Ba(C6H4O2N)(NO3) (P-1): calculated and measured properties

### Volume
| source | value | notes |
|---|---|---|
| r²SCAN+rVV10 | 11.32 Å³/atom | calculated |
| measured | 11.75 Å³/atom | 295 K, diffraction |